formula	space group	case	functional	volume [Å³/atom]	expt.
monoclinic AlB₃N₄	Pm	-1.5% strain applied along the [001] axis	r2SCAN+rVV10	7	-
tetragonal Zr₂Ta₂GeSi	P4mm	-	PBEsol	17	-
rhombohedral AuNaF₆	R-3m	at a pressure of 1.5 GPa	PBEsol	13	-
Ag2ScGaSe4	I-4	-	PET-MAD-S 1.6 (machine-learned potential)	26	-
rhombohedral SnPb	R-3m	-	PBEsol	38	-
cubic EuPo	Fm-3m	-	r²SCAN	38	volume = 37.93 Å³/atom (diffraction)
tetragonal ordered Hg₀.₂Zn₀.₈Te	I-4	-	PET-OMAD-S (machine-learned potential)	29	-
rhombohedral ordered Cd₀.₇₅Hg₀.₂₅Te	R3m	at a pressure of 2 GPa	PET-MAD-S 1.6 (machine-learned potential)	34	-